First-principles data

At the rev-vdW-DF2 level, an antimony-for-tellurium substitution (SbTe) (9-fold site) in monoclinic S2SnTe2W (space group Cm) (1-in-12 replacement) (remark: doubtful: it includes the strain energy of another functional's geometry) shows a substitution energy of 0.30 eV. According to HSE, the (100) surface plane of tetragonal CaPt2ScTi (space group I-4m2) (thickness t = 6.6 Å) has a density of electronic states g(E) within roughly 0.2 eV on either side of the Fermi level of 0.703 states/eV per atom. In experiments on AlCl4Cs (Pnma), the volume is 32.35 Å³/atom (diffraction). According to PET-OMat-S (machine-learned potential), orthorhombic AlCl4Cs (space group Pnma) has an average volume per atom of 35.4 Å3/atom. According to PET-OMat-S (machine-learned potential), an iron-for-palladium substitution (Fe_Pd) in A15 PdV3 (1-in-8 replacement) has a substitution energy of -0.36 eV. According to GGA-PBEsol, a magnesium-for-sodium substitution (MgNa) (site 1 of 2) in MgZn2-type BaNa2 (1-in-24 replacement) has a substitution energy of 0.04 eV. At the HSEsol+SOC level, the (110) surface plane of tetragonal MgRh2Ta (space group P4/mmm) (thickness t = 10.7 Å) shows a WF of 4.59 eV. According to rev-vdW-DF2, tetragonal C2CaRhRu (space group I-4m2) has a density of electronic states g(E) within roughly 0.2 eV on either side of the Fermi level of 0.348 states/eV per atom. According to HSEsol, rhombohedral Co3NiTi2 (space group R-3m) (remark: doubtful: the cells may be in different spin or electronic states, so their differences needn't come from the stated change) has a density of electronic states g(E) within roughly 0.4 eV on either side of the Fermi level of 0.882 states/eV per atom. At the MACE-MPA-0 (machine-learned potential) level, a neutral Zn vacancy (site 1 of 2) in Cd2ZnTe3 (space group Pm) (24-atom cell, from the pure elements) shows an energy of formation of 1.48 eV. According to r²SCAN, a magnesium-for-tantalum substitution (MgTa) in trirutile NiO6Ta2 (1-in-8 replacement) has a calculated E_LUMO − E_HOMO of 0.140 eV. At the LDA level, the (110) surface plane of tetragonal Ag4SbSn (space group P4/mmm) (thickness t = 10.5 Å) shows a WF of 4.72 eV. At the HSE12 level, a two-dimensional crystal of triclinic LiCN4H2O (space group P-1) (1-layer slab) shows an electron affinity of 0.70 eV. At the HSEsol level, a chlorine-for-selenium substitution (ClSe) in rhombohedral In2SeTe (space group R-3m) (1-in-7 replacement) shows a density of electronic states g(E) within roughly 0.4 eV on either side of the Fermi level of 0.410 states/eV per atom. Experiment gives SrAl4O7 (C2/c) an optical gap of 5.11 eV (powder, doped with 15% Dy3+, combustion synthesis, UV absorption). According to HSE, SrAl4O7 (space group C2/c) has a calculated max. energy gap near EF of 5.561 eV and a calculated E_LUMO − E_HOMO of 5.561 eV. According to GGA-PBEsol, rhombohedral GaRu3Sc4 (space group R-3m) has a formation enthalpy of -0.60 eV atom⁻¹. Measurements on O2Si (P63/mmc) find a = 5.046, c = 8.236 Å (tridymite 2H) and a density of 2.2 g/cm³ (high tridymite, high-temperature form). According to HSE, β-tridymite O2Si has a lattice parameter a of 5.231 Å, a cell length c of 8.537 Å, a mass density of 1.973 g/cm^3, an average nearest-neighbor distance of 1.601 Å and a mean interatomic distance between silicon and its 4 nearest neighbouring atoms of 1.601 Å. According to r²SCAN, a hafnium-for-zirconium substitution (HfZr) in cubic Ba2O6ScZr (space group Fm-3m) (1-in-4 replacement) has a density of electronic states g(E) within roughly 0.4 eV on either side of the Fermi level of 0.714 states/eV per atom. At the PET-OMat-S (machine-learned potential) level, MnCo4Ni4 (space group I4/mmm) shows an average volume per atom of 11.0 Å3/atom. At the BEEF-vdW level, hexagonal Al3Nb2Ni (space group P6_3/mmc) (remark: doubtful: the average over energy may be far from the value at the Fermi level itself, and can even change the other way) shows a density of electronic states g(E) within roughly 0.4 eV on either side of the Fermi level of 0.506 states/eV per atom. At the GGA-PBEsol level, the (11-20) surface plane of rhombohedral Co4Rh3 (space group R3m) (thickness t = 6.5 Å) shows a specific surface energy of 2.65 J/m2. According to HSE, O substituting for N (site 1 of 6) in Sn2GeSi3N8 (space group Cm) (1 in 16) has a calculated max. energy gap near EF of 2.261 eV and a calculated E_LUMO − E_HOMO of 0.000 eV. At the HSE level, Ta4Mo3 (space group R3m) shows a calculated band gap of 0.00 eV. At the PBEsol+DMFT level, Sc substituting for Ta in TaFeAs (space group Pnma) (1 in 8) shows a maximum PM-phase persistent d-shell moment of 0.229 μB and a maximum short-time (τ = 0) d-shell moment of 1.725 μB. According to r2SCAN+rVV10, a hafnium-for-vanadium substitution (Hf_V) (site 1 of 2) in monoclinic InO4V (space group C2/m) (1-in-4 replacement) has a calculated E_LUMO − E_HOMO of 1.169 eV. At the HSE level, a neutral vacant gallium site (VGa) (site 3 of 4) in trigonal Ga2InP3 (space group P3m1) (36-atom host supercell) shows a calculated E_LUMO − E_HOMO of 0.000 eV. According to HSE, tetragonal In2Ni4Sr (space group I4/mcm) (remark: doubtful: it includes the strain energy of another functional's geometry) has a formation enthalpy of -0.16 eV atom⁻¹. According to LDA, a neutral vacant zinc site (VZn) (site 2 of 2) in monoclinic MgO8Si2Zn3 (space group C2) (28-atom host supercell) has a total spin moment per cell of 2 μB and a maximum local spin moment of 0.291 μB. According to r²SCAN, the (10-10) surface plane of trigonal GeIn2La3 (space group P-3m1) (thickness t = 14.0 Å) has a specific surface energy of 0.89 J/m2. At the OFR2 level, orthorhombic InPbPd (space group Ima2) shows an average volume per atom of 21.4 Å3/atom. At the optB88-vdW level, monoclinic Bi2Nb9S16 (space group C2/m) (large pair separation) (remark: doubtful: it includes the strain energy of another functional's geometry) shows a defect–defect interaction energy (negative if attractive) of 0.101 eV. At the HSE level, the (100) surface plane of orthorhombic CrRu3 (space group Imm2) (thickness t = 8.0 Å) shows a calculated band gap of 0.00 eV. According to AM05, a chlorine-for-nitrogen substitution (Cl_N) in cubic Ga2NV3 (space group P4_132) (1-in-4 replacement) has a density of electronic states g(E) within roughly 0.4 eV on either side of the Fermi level of 0.737 states/eV per atom.